Computed values

[MACE-MPA-0 (machine-learned potential)] CoCuO4 [Cmmm]: volume per atom = 9.5 Å³ per atom
[LDA] PdSe2 [Pa-3], (100) surface, 9.3 Å film: vacuum work function = 4.98 eV; vs experimental value: PdSe2 (puckered pentagonal layered, Pbca): work function = 4.88 eV (film, 20 layers, Kelvin probe force microscopy)
[LDA] 2H-Si0.5Ge0.5: volume per atom = 20.6 Å³ per atom
[PBE] Be3Zn3S4Se2 [Cm, monoclinic], (010) slab, 16.8 Å slab: conduction band minimum below the vacuum level = 3.33 eV
[r2SCAN+rVV10] 2H-tungsten(IV) selenide [P63/mmc, hexagonal], neutral F in an interstitial position (F_i), biaxially strained by +2.4% in the (0001) plane, cell of 24 atoms: calculated widest band gap in the vicinity of the Fermi level = 0.721 eV, calculated ε(lowest unoccupied) − ε(highest occupied) = 0.000 eV; vs experimental value: undoped WSe2 (P63/mmc): band gap = 1.2 eV (indirect)
[PBEsol] NaZnAs (sodium zinc arsenide) [P4/nmm, tetragonal], (100) slab, 8.2 Å slab: average nearest-neighbor distance = 2.644 Å, slab thickness d between the centres of the outermost atoms = 6.214 Å, separation of the closest pair of atoms = 2.405 Å
[HSE06] thallous oxide, neutral vacant Tl site (Va_Tl) in a sheet, cell size N_atoms = 36: calculated widest band gap in the vicinity of the Fermi level = 1.194 eV, largest local magnetic moment (spin contribution) = 0.061 Bohr magnetons
[PBE] lead dibromide, nanosheet: E_vac − E_VBM = 7.25 eV
[PBE] PtNi2 intermetallic [Immm, orthorhombic], (100) slab, 5.3 Å slab: vacuum work function = 4.80 eV
[PBEsol] chromium monophosphide [P63/mmc, hexagonal], (11-20) slab, 9.1 Å slab (remark: doubtful): average DOS within approximately ±0.2 eV of the Fermi level = 0.865 states/eV per atom
[r2SCAN] ordered inverse spinel dizinc titanate: formation energy from the elements = -2.39 eV/atom; vs experimental value: formation enthalpy = -1649.8 kJ/mol, or -2.4427 eV/atom (tetragonal, 298 K)
[r2SCAN+D3(BJ)] bismuthinite (Bi2S3) [Pnma], sheet, 2 layers: E_vac − E_VBM = 5.71 eV
[LDA] indium(II) sulfide [P63/mmc, hexagonal], nanosheet, 2L: calculated minimum vertical band gap = 1.295 eV; vs experimental value: bulk InS (β, orthorhombic): smallest direct gap = 2.58 eV
[PBE] ordered Hf0.25Zr0.75O2 [P-4m2, tetragonal], neutral vacant Zr site (Va_Zr) (site 1 of 2), cell size N_atoms = 48: net spin magnetisation per cell = 4 Bohr magnetons, largest local magnetic moment (spin contribution) = 0.623 Bohr magnetons
[PET-OMAD-S (machine-learned potential)] Ru3Rh intermetallic [Pm-3m, cubic]: formation energy from the elements = 0.10 eV/atom
[RPBE+D3] BiSbSe3 [R3m, rhombohedral], nanosheet, thickness 1 layer (remark: doubtful): E_vac − E_VBM = 5.58 eV